Crystal; Space group; System; Functional; Remark; Result; experiment
Sr2CoZnO2Se2; P3m1; uniaxially strained by -1.5% along [11-20], zero transverse strain; v2-sregTM; not the ground state; maximum atom-resolved spin moment 2.435 Bohr magnetons; -
Ba2LaRuO6; P-1; +1% (100) biaxial strain, out-of-plane dimension fixed; TPSSh; not the ground state; maximum atom-resolved spin moment 2.073 Bohr magnetons; unstrained Ba2LaRuO6 (P-1): ordered moment = 1.96 μB (powder, for Ru, neutron diffraction)
Ba2SrMn2O8; R-3m; +1.5% biaxial strain in the (0001) plane, other dimensions held; HSE12; -; "maximum atom-resolved spin moment 1.671 Bohr magnetons; ΔE vs. the undeformed cell 3.452 meV per atom; average in-plane stress (tensile positive) 2.369 GPa"; -
VMnGa2; F-43m; with the lattice vectors of VMnAl2; PBEsol; -; maximum atom-resolved spin moment 0.000 Bohr magnetons; -
MnBeZn2O4; I-42m; -1.6% [110] uniaxial strain; MS1; -; maximum atom-resolved spin moment 4.442 Bohr magnetons; -
MnC2N2S2; P-1; -; rVV10; -; maximum atom-resolved spin moment 3.931 Bohr magnetons; MnC2N2S2 (C2/m): ordered moment = 4.02 μB (for Mn, at 1.5 K, by neutron diffraction, on a powder)
AgCr2BiF8; I422; -; PBEsol+U; -; maximum atom-resolved spin moment 3.784 Bohr magnetons; -
LiFeBr4; I-4; -; r2SCAN; -; maximum atom-resolved spin moment 3.868 Bohr magnetons; -
Ti3Cu; Fm-3m; on the lattice of Ti3Ir; r2SCAN; doubtful; maximum atom-resolved spin moment 1.570 Bohr magnetons; -
RbFeF6; R-3m; with the lattice vectors of RbRuF6; HSE06; -; maximum atom-resolved spin moment 2.626 Bohr magnetons; -
FrOsF6; R-3m; +2% (10-10) biaxial strain, out-of-plane dimension fixed; PBEsol; -; "maximum atom-resolved spin moment 1.589 Bohr magnetons; ΔE vs. the undeformed cell 1.294 meV per atom; average in-plane stress (tensile positive) 0.485 GPa"; -
ZnCrF6; R-3; +2.4% [0001] uniaxial strain; LDA+U; doubtful: the cell isn't fully relaxed; "maximum atom-resolved spin moment 2.048 Bohr magnetons; ΔE vs. the undeformed cell 2.568 meV per atom; uniaxial stress (tension positive) 2.409 GPa"; -
Li2GaVO4; I-4; -; PBEsol; doubtful: two programs disagree under PBEsol; maximum atom-resolved spin moment 1.479 Bohr magnetons; -
Ba2V2Se2OF2; I4/mmm; +1.5% uniaxial strain along [100]; r2SCAN; "not the ground state; doubtful: two programs disagree under PBEsol"; "maximum atom-resolved spin moment 2.382 Bohr magnetons; ΔE vs. the undeformed cell 1.626 meV per atom; uniaxial stress (tension positive) 1.786 GPa"; -
Sr2MnO2Cl2; I4/mmm; +0.8% [001] uniaxial strain; MS1; -; maximum atom-resolved spin moment 4.478 Bohr magnetons; -
CaOsO4; I41/a; -; PBEsol; -; maximum atom-resolved spin moment 0.714 Bohr magnetons; -
NdHI2; P63/mmc; -; HSE12s; -; maximum atom-resolved spin moment 2.863 Bohr magnetons; -
SrRuTeO6; P312; -; TPSSh; -; maximum atom-resolved spin moment 1.500 Bohr magnetons; -
CoPb2I6; C2/m; -; r2SCAN; -; maximum atom-resolved spin moment 2.560 Bohr magnetons; -
CsCuAlF6; C2; -; PBEsol+D3; -; maximum atom-resolved spin moment 0.725 Bohr magnetons; -
NiPtBr6; R-3; -; BLYP; not the ground state; maximum atom-resolved spin moment 1.186 Bohr magnetons; -
SrMn2Sb2; I4/mmm; at 0.5 GPa; PBEsol+SOC; -; "maximum atom-resolved spin moment 3.689 Bohr magnetons; magnitude of the largest atomic orbital magnetic moment 0.041 Bohr magnetons"; -
BaMnSn; P4/nmm; -; rVV10; -; maximum atom-resolved spin moment 3.911 Bohr magnetons; -
Ni2SiO4; Fd-3m; -1.5% biaxial strain in the (111) plane; HSE06; -; "maximum atom-resolved spin moment 1.738 Bohr magnetons; ΔE vs. the undeformed cell 5.289 meV per atom; average in-plane stress (tensile positive) -6.156 GPa"; unstrained Ni2SiO4 (Pnma): ordered moment = 2.08 μB (for Ni, 2 K, neutron powder diffraction)